Q: What does GGA-PBEsol give for TaSc3O7 in Cmmm?
A: The theoretical band gap E_g is 2.70 eV.

Task: estimate the rev-vdW-DF2 result for Ge2SbAlSe5 in P3m1 (+1.6% equibiaxial strain in (0001)).
Answer: theoretical band gap E_g 0.42 eV

Q: What does HSE06@PBE give for hexagonal Y2O3 in P-3m1 (+2% equibiaxial strain in (10-10))?
A: The theoretical band gap E_g is 5.96 eV.
Measurements on unstrained Y2O3 (cubic, Ia-3) find a band gap of 5.6 eV.

Q: What does HSE06@PBE give for a 2D sheet of GeBi2Te4?
A: The theoretical band gap E_g is 1.38 eV.

Q: What does HSE06 hybrid DFT give for Sn3Zn2HgP6 in P-4m2 (+3% equibiaxial strain in (001))?
A: The theoretical band gap E_g is 0.57 eV.

Task: estimate the GGA-PBEsol result for Mo3N2 in R-3m.
Answer: theoretical band gap E_g 0.00 eV

Task: estimate the HSE06@PBE result for MgZn2O3 in P3m1 (+3% biaxial strain in the (10-10) plane).
Answer: theoretical band gap E_g 2.79 eV
Measurements on MgZn2O3 (alloy, P63mc) find a band gap of 3.99 eV (film, optical transmission).

Task: estimate the GGA-PBE result for a 2D sheet of Ti2N2FBr (under an in-plane biaxial strain of +0.5%).
Answer: theoretical band gap E_g 0.58 eV

Task: estimate the PBE+D4 result for NaCl-type MgTe.
Answer: theoretical band gap E_g 0.33 eV
Experimentally, MgTe (phase not stated) has a band gap of 3.49 eV.

Q: What does GFN1-xTB (tight binding) give for BAs in P63/mmc (+3% uniaxial deformation along [11-20])?
A: The theoretical band gap E_g is 0.00 eV.
In the lab, unstrained BAs (cubic (zinc blende), F-43m) shows a band gap of 1.82 eV (single crystal, 300 K, UV-visible absorption).

Q: What does GW (G₀W₀@LDA) give for Mo2Se3Te in P3m1 (ε_biax = +2.4% in the (0001) plane, all other strains zero)?
A: The theoretical band gap E_g is 0.75 eV.
Measurements on Mo2Se3Te (alloy, P63/mmc) find an optical gap of 1.42 eV (1 layer, photoluminescence peak).

Task: estimate the HSE06@PBE result for SiO2 in P6222 (-3% uniaxial deformation along [1-100]).
Answer: theoretical band gap E_g 7.42 eV
When unstrained SiO2 (quartz, P3121) is measured, the band gap is 9.0 eV (approximate).

Q: What does GGA-PBE give for Li4CTe6O in P-62m?
A: The theoretical band gap E_g is 0.00 eV.

Q: What does HSE06 hybrid DFT give for AlScGeO in R-3m?
A: The theoretical band gap E_g is 0.00 eV.

Task: estimate the optB88-vdW result for SnMnCu2 in Cmcm (-1.5% equibiaxial strain in (100)).
Answer: theoretical band gap E_g 0.00 eV

Q: What does GGA-PBE give for Zr5C2N3 in C2/m (+0.75% uniaxial deformation along [100])?
A: The theoretical band gap E_g is 0.00 eV.

Q: What does r2SCAN meta-GGA give for WVTaN3 in Amm2 (-1.2% uniaxial deformation along [001])?
A: The theoretical band gap E_g is 0.00 eV.

Q: What does DFT-LDA give for a sheet of InI3?
A: The theoretical band gap E_g is 1.67 eV.

Task: estimate the GW (G₀W₀@LDA) result for rocksalt CsCl.
Answer: theoretical band gap E_g 7.58 eV
Experimentally, CsCl (Pm-3m) has a band gap of 8.3 eV.

Task: estimate the GGA-PBEsol result for SnSi3O8 in Cmmm (-1.2% uniaxial deformation along [100]).
Answer: theoretical band gap E_g 3.38 eV

Task: estimate the rSCAN result for CoMn4Li7O12 in C2 (remark: not the ground state).
Answer: theoretical band gap E_g 0.61 eV

Q: What does HSE06@PBE give for B6N5As in R32 (at 4.5 GPa)?
A: The theoretical band gap E_g is 2.28 eV.

Task: estimate the PBE+D4 result for KH3F4 in R-3c.
Answer: theoretical band gap E_g 7.29 eV

Q: What does GFN1-xTB (tight binding) give for MoW3SSe7 in P3m1 (-1% equibiaxial strain in (0001)) (remark: doubtful: it relaxed to a cell whose proportions differ from the given one's by over 8%)?
A: The theoretical band gap E_g is 1.23 eV.